formula  space group  case  method  result  experimental value
alpha′-Ag3In  Pm-3m  -  PBEsol  unit-cell parameter a 4.138 Å; ρ_calc 10.28 g/cm³; average nearest-neighbor distance 2.926 Å; min. internuclear distance 2.926 Å  a = 4.144 Å (diffraction)
CuAu-type NiPt  -  -  PBEsol  unit-cell parameter a 2.678 Å; c-axis length 3.575 Å; ρ_calc 16.43 g/cm³; average nearest-neighbor distance 2.604 Å; min. internuclear distance 2.604 Å  -
thortveitite (scandium disilicate)  C2/m  -  PBEsol  unit-cell parameter a 6.479 Å; b lattice parameter 8.488 Å; c-axis length 4.695 Å  a = 6.503, b = 8.498, c = 4.682 Å (structure refinement, on the paper's own axes)
InAl2P3  Cm  Sn substituting for In (site 2 of 2), 1 in 6  PBEsol  unit-cell parameter a 14.67 Å; b lattice parameter 3.948 Å; c-axis length 9.442 Å; average nearest-neighbor distance at the 4-coordinate dopant site 2.564 Å; relative variation of the volume per atom 0.284 %  -
cubic Hf3SnO8  P-43m  -  PBE  unit-cell parameter a 5.126 Å  -
CoF2  P42/mnm  -  PBEsol  unit-cell parameter a 4.621 Å; c-axis length 3.197 Å; ρ_calc 4.715 g/cm³; average nearest-neighbor distance 1.985 Å; min. internuclear distance 1.985 Å  a = 4.7, c = 3.19 Å (rutile), density 4.46 g/cm³ (tetragonal)
monoclinic lithium carbonate  -  -  PBE  unit-cell parameter a 8.373 Å; b lattice parameter 5.016 Å; c-axis length 6.320 Å  a = 8.345, b = 4.975, c = 6.16 Å (4 K, neutron powder diffraction, on the paper's own axes)
monoclinic InGa2Al3P6  Cm  -  PBEsol  unit-cell parameter a 14.52 Å; b lattice parameter 3.900 Å; c-axis length 9.292 Å; ρ_calc 3.417 g/cm³; average nearest-neighbor distance 2.370 Å; conventional unit-cell parameter β 105.8 °  -
R8 Si  R-3  -  PBE  unit-cell parameter a 9.459 Å; c-axis length 5.664 Å; ρ_calc 2.550 g/cm³; average nearest-neighbor distance 2.368 Å; shortest distance between non-H atoms 2.363 Å  Si (diamond cubic, Fd-3m): density 2329 kg/m³ (298 K)
ScAlO3  R3m  -  PBEsol  unit-cell parameter a 3.209 Å; c-axis length 17.47 Å  -
monoclinic Sn2Si3GeN8  Pm  -  r²SCAN  unit-cell parameter a 7.920 Å; b lattice parameter 3.091 Å; c-axis length 8.060 Å  -
monoclinic In2GaAl2P5  Cm  -  PBE  unit-cell parameter a 13.30 Å; b lattice parameter 4.015 Å; c-axis length 9.842 Å  -